With rSCAN, we obtain for Tl$_{2}$LiInCl$_{6}$ (#164) a theoretical band-gap energy of 4.05 eV.
With DFT (PBEsol), we obtain for Pt2Si (P-62m) (+1.2% uniaxial strain along [0001]) a theoretical band-gap energy of 0.00 eV.
With HSE06@PBE, we obtain for Ga5InN6 (P3m1) (+0.5% biaxial strain in the (0001) plane) a theoretical band-gap energy of 1.95 eV.
With GW (G0W0 from PBE), we obtain for lanthanum scandate (LaScO$_{3}$) (#156) a theoretical band-gap energy of 5.32 eV. In experiments on LaScO3 (Pnma), the band gap is 6.0 eV (onset of optical conductivity).
With optB88-vdW, we obtain for GaAsP$_{2}$Te$_{6}$ (#4) a theoretical band-gap energy of 0.23 eV.
With DFT (PBE), we obtain for barium carbide (BaC$_{2}$) (#139) (same cell size and shape as SrC$_{2}$) a theoretical band-gap energy of 0.80 eV.
Calculations on GeBi$_{3}$SbTe$_{7}$ (#156) with rVV10 yield a theoretical band-gap energy of 0.33 eV.
With HSE06@PBE, we obtain for SnZrO$_{3}$ (#221) (same cell size and shape as PbZrO$_{3}$) a theoretical band-gap energy of 2.75 eV.
Calculations on 2H-molybdenum ditelluride (#194) (+2% isotropic strain within the (0001) plane) with HSE06@PBE yield a theoretical band-gap energy of 0.97 eV. Measurements on unstrained MoTe2 (P63/mmc) find a band gap of 1.0 eV (indirect, bulk).
Calculations on Ge$_{2}$Si (#74) (shear strain of +2.25% between the [001] and [100] directions) with r2SCAN meta-GGA yield a theoretical band-gap energy of 0.56 eV.
Calculations on TiRe (Cmmm) with DFT-LDA yield a theoretical band-gap energy of 0.00 eV.
Calculations on wurtzite gallium arsenide (-1.5% isotropic strain within the (0001) plane) with GW (G0W0 from PBE) yield a theoretical band-gap energy of 1.26 eV. Experimentally, unstrained GaAs (F-43m) has a band gap of 1.42 eV (300 K, bulk).
Calculations on PbZnO2 (P4/nmm) (+3% biaxial strain in the (001) plane, other dimensions held) with DFT (PBEsol) yield a theoretical band-gap energy of 0.25 eV.
With RPBE, we obtain for rock-salt magnesium oxide (ε$_{biax}$ = +2.4% in the (111) plane, all other strains zero) a theoretical band-gap energy of 3.60 eV. Measurements on unstrained MgO (magnesia, Fm-3m) find a band gap of 7.8 eV.
With DFT-LDA, we obtain for TaHf$_{2}$C$_{2}$Si (#156) a theoretical band-gap energy of 0.00 eV.
With DFT (PBEsol), we obtain for Sc3GaN4 (R-3m) (-3.6% biaxial strain in the (0001) plane, other dimensions held) a theoretical band-gap energy of 0.23 eV.
Calculations on Pb2STe (P3m1) with PBE0 yield a theoretical band-gap energy of 0.94 eV.
Calculations on Sn$_{3}$SSe$_{5}$ (#156) (uniaxial strain ε = -3% along [0001]) with PBE+D3(BJ) yield a theoretical band-gap energy of 0.29 eV. Measurements on unstrained Sn3SSe5 (alloy, P-3m1) find an optical gap of 1.41 eV (300 K, piezoreflectance).
Calculations on Ba$_{6}$ZrSnO$_{2}$ (#123) (+3% axial strain along [001] at fixed cross-section) with DFT (PBEsol) yield a theoretical band-gap energy of 0.00 eV.
With LDA (VWN), we obtain for Au$_{6}$InSn (#123) a theoretical band-gap energy of 0.00 eV.
Calculations on MnPd2Ni (Pmm2) (+1.8% shear strain between [100] and [010]) with DFT (PBEsol) yield a theoretical band-gap energy of 0.00 eV.
With PBEsol0, we obtain for Sc3InN4 (C2/m) (C2/m order with 42% unlike pairs) a theoretical band-gap energy of 2.73 eV.
Calculations on Nb (Im-3m) with rSCAN yield a theoretical band-gap energy of 0.00 eV. Measurements on Nb (Im-3m) find a band gap of 0 eV (a metal, no gap).
Calculations on Sc$_{2}$Ge$_{2}$Te$_{5}$ (#164) (+0.75% isotropic strain within the (0001) plane) with rev-vdW-DF2 yield a theoretical band-gap energy of 0.70 eV.
Calculations on HfC$_{2}$ (#191) (same cell size and shape as HfB$_{2}$) with DFT (PBE) yield a theoretical band-gap energy of 0.00 eV.
Calculations on CoRuGeSi (#31) (same cell size and shape as CoNiGeSi) with DFT (PBE) yield a theoretical band-gap energy of 0.00 eV.
Calculations on Cd$_{6}$SeTe$_{5}$ (#8) (same cell size and shape as Hg$_{6}$SeTe$_{5}$) with HSEsol yield a theoretical band-gap energy of 1.29 eV.
With HSE06@PBE, we obtain for Ba$_{2}$ZrSnO$_{6}$ (#123) (at 12 gigapascals) a theoretical band-gap energy of 5.54 eV. Experiment gives BaZr0.5Sn0.5O3 (alloy, Pm-3m) at ambient pressure a band gap of 4.2 eV (UV-vis diffuse reflectance at room temperature).
With DFT-LDA, we obtain for wurtzite zinc sulphide (#186) (starting from the wurtzite structure) a theoretical band-gap energy of 1.82 eV. In the lab, it shows a band gap of 3.91 eV (2H, 2 K, gap at Gamma).
With PW91, we obtain for wurtzite CdTe (P63mc) a theoretical band-gap energy of 0.75 eV. Experimentally, CdTe (P63mc) has a band gap of 1.47 eV (film, UV-Vis absorption).
Calculations on Ga2AlSb3 (P3m1) (P3m1 order with 33% unlike pairs) with DFT (PBE) yield a theoretical band-gap energy of 0.00 eV.
Calculations on LaPrCl$_{6}$ (#174) (+0.8% isotropic strain within the (0001) plane) with HSE06 hybrid DFT yield a theoretical band-gap energy of 4.52 eV.